At the HSEsol level, an ultrathin sheet of Sn₂HfSiO₆ (R3) (2 layers) shows a computed band gap of 3.17 eV.
At the HSE level, helvite (Be₃Mn₄Si₃O₁₂S) (remark: not the ground state) shows a computed band gap of 4.18 eV.
According to GGA-PBEsol, K₃NaOBr₂ (I4mm) has a computed band gap of 1.05 eV.
According to HSE12s, Nb₂Te₃(010) (P2₁/m) (5.4 Å film) has a computed band gap of 0.63 eV.
According to HSE06+D3(BJ), an ultrathin sheet of GeP (R3m) (4 layers) has a computed band gap of 0.73 eV. In the lab, bulk GeP (C2/m) shows a band gap of 0.9 eV.
At the r2SCAN+rVV10 level, WCr (P4/nmm) shows a computed band gap of 0.00 eV.
According to HSEsol+SOC, BaIrIn₂ (Cmcm) has a computed band gap of 0.00 eV.
At the HISS level, the (11-20) surface of CoPt2Ni2Si4 (P3m1) (3.9 Å film) shows a computed band gap of 0.00 eV.
At the HSE06+D3(BJ) level, an ultrathin sheet of PdF₄ (Cmce) (3 layers) (remark: doubtful) shows a computed band gap of 0.87 eV.
According to r2SCAN+D3(BJ), ordered TaTe₁.₇₅S₀.₂₅ (Pm) has a computed band gap of 0.00 eV.
According to HSE, the (10-10) surface of HfPdAs (P-62m) (5.7 Å film) has a computed band gap of 0.00 eV.
According to HSEsol, a sheet of HfSeTe (P21/m) (1 layer) has a computed band gap of 0.45 eV.